- Li3 Sn1 (#225): r2SCAN magnetization M 0.0 μB/atom
- B2 N2 Ta3 Ti1 (#59): r2SCAN average volume per atom 11 Å³ per atom
- Be1 F4 Sn1 (#11): r2SCAN+rVV10 magnetization M 0.0 μB/atom
- B1 Be4 Co3 Ni2 (#123): r2SCAN shear elastic modulus 140 GPa, Young's modulus E 349 GPa
- CuMn2O4 (C2/m): r2SCAN (remark: the magnetic order is undecided) site magnetic moment (max.) 3.24 μ_B, saturation magnetisation μ_0M_s 0.00 T, spin polarization ratio at the Fermi energy (absolute value) 81 %
- Ba1 Cr1 F4 (#146): the learned potential PET-OMATPES, at its own relaxed structure and not DFT's V_0 (MLIP-relaxed structure) 17.41 Å³ per atom, ML-potential energy of formation for structures optimised with the same potential -3.467 eV per atom, formation energy with respect to competing phases, with relaxations and energies from the same ML interatomic potential 63 meV per atom
- Cu1 Ga1 I4 (#121): HSE06 calculated band gap E_g 2.6 eV
- Fe1 Na4 O5 (#12): r2SCAN+U (remark: the crystal is unstable) O2 release energy -0.66 eV per molecule
- Ba1 O6 Ra2 U1 (#14): r2SCAN bulk modulus 89 GPa
- Cr7 O12 (#149): r2SCAN+U E_f -2.2 eV per atom
- BiI3 (R-3c): PBE average volume per atom 45 Å³ per atom [observed: BiI3 (R-3): volume 42.23 Å³/atom (diffraction)]
- Au1 C1 Na1 O3 (#65): HSE06+D3 average volume per atom 12 Å³ per atom
- Fe1 K1 O3 (#221): r2SCAN average volume per atom 11 Å³ per atom
- Rh9Cu (R-3m): r2SCAN average volume per atom 14 Å³ per atom
- cubic MgZrF6: PBEsol magnetization M 0.0 μB/atom
- CuAl2PN4 (I-4): r2SCANh calculated band gap E_g 3.3 eV